- Al2ScInN4 (R3m): DFT-PBE ρ_calc 5.408 g/cm³, average nearest-neighbor distance 2.150 Å, lattice parameter a 3.081 Å, unit-cell parameter c 30.23 Å, average Al-site bond length (6 nearest neighbors) 2.114 Å
- half-Heusler TaFeSb (F-43m): DFT-r2SCAN ρ_calc 11.50 g/cm³, average nearest-neighbor distance 2.562 Å, lattice parameter a 5.917 Å, average Ta-site bond length (4 nearest neighbors) 2.562 Å; vs expt.: a = 5.938 Å (cubic half-Heusler, ceramic, powder XRD)
- HfPt2CoSi4 (Pm): DFT-PBE ρ_calc 9.983 g/cm³, average nearest-neighbor distance 2.431 Å, lattice parameter a 5.609 Å, b 3.561 Å, unit-cell parameter c 6.162 Å, conventional-cell β 91.03 deg
- zinc-blende HgO: DFT-PBEsol ρ_calc 10.14 g/cm³, average nearest-neighbor distance 2.258 Å, lattice parameter a 5.216 Å, average Hg-site bond length (4 nearest neighbors) 2.258 Å; vs expt.: HgO (montroydite, orthorhombic, Pnma): density = 11.22 g/cm³